DFT results

At the SCAN level, Ag2Al2S3Se (space group C2) (remark: doubtful: it includes the strain energy of another functional's geometry) shows a formation energy of -0.88 eV/atom. At the MACE-MPA-0 (machine-learned potential) level, WCuAl (space group Imma) shows a formation energy of -0.06 eV/atom. According to LDA, YCuZn (space group Cmcm) (remark: doubtful: it includes the strain energy of another functional's geometry) has a formation energy of -0.29 eV/atom. At the r2SCAN-L level, Cu3Ga2Al (space group P4/mmm) shows a formation energy of -0.02 eV/atom. According to MS-B86bl, ScZrRuCo (space group F-43m) (remark: doubtful: a missing or small moment may come from starting with too little spin, or none) has a formation energy of -0.50 eV/atom. At the r2SCAN level, TaNb2Ag6In3 (space group Cmmm) shows a formation energy of 0.18 eV/atom. At the PET-OMat-S (machine-learned potential) level, CoPtSi4 (space group R-3m) shows a formation energy of -0.46 eV/atom. At the PBEsol level, Ta2Ru3Al (space group P4/mmm) shows a formation energy of -0.52 eV/atom. At the LDA level, AlPS2Se2 (space group C2) (remark: doubtful: it includes the strain energy of another functional's geometry) shows a formation energy of -0.49 eV/atom. At the PET-MAD-S 1.6 (machine-learned potential) level, SrLaGe4 (space group I-4m2) shows a formation energy of -0.64 eV/atom. At the HSE06 level, Y2ScIn3Se6 (space group C2/m) shows a formation energy of -1.43 eV/atom. At the r2SCAN+D3(BJ) level, ZrSn3S7Se (space group P3m1) shows a formation energy of -0.89 eV/atom. According to HSE06, PdSn2 (space group Fm-3m) has a formation energy of -0.45 eV/atom. As measured, PdSn2 (I41/acd) has a formation enthalpy of -150 kJ/mol (at 300 K, by direct drop calorimetry). At the PBEsol level, MgYZn2Al (space group I-4m2) shows a formation energy of -0.31 eV/atom. According to PBEsol, K2Tl3InI6 (space group C2) has a formation energy of -1.00 eV/atom. At the r2SCAN level, HfTa2V3C3 (space group P3m1) shows a formation energy of -0.59 eV/atom. According to WC, V2AlC (space group R3m) (remark: doubtful: it includes the strain energy of another functional's geometry) has a formation energy of -0.58 eV/atom. In the lab, V2AlC (P63/mmc) shows a formation enthalpy of -188 kJ/mol (give or take 0.037, at 298 K, from a reaction's equilibrium temperature). According to PET-OMat-S (machine-learned potential), Hf2RuCu (space group P4/mmm) has a formation energy of -0.44 eV/atom. According to r2SCAN, V4ZnC2Sb (space group P-6m2) has a formation energy of -0.36 eV/atom. At the r2SCAN+D3(BJ)-ATM level, K2ThSnS4 (space group P2/m) (remark: doubtful: it includes the strain energy of another functional's geometry) shows a formation energy of -1.65 eV/atom. At the HSE06 level, KAg2PTe4 (space group I-42m) shows a formation energy of -0.29 eV/atom. At the HSE06+D3(BJ) level, HfZrTiTe3S3 (space group P1) shows a formation energy of -1.33 eV/atom. According to AM05, In4As3Sb (space group R3m) (remark: doubtful: it includes the strain energy of another functional's geometry) has a formation energy of -0.17 eV/atom. According to WC, Zr4NiCu (space group I422) (remark: doubtful: it includes the strain energy of another functional's geometry) has a formation energy of -0.24 eV/atom.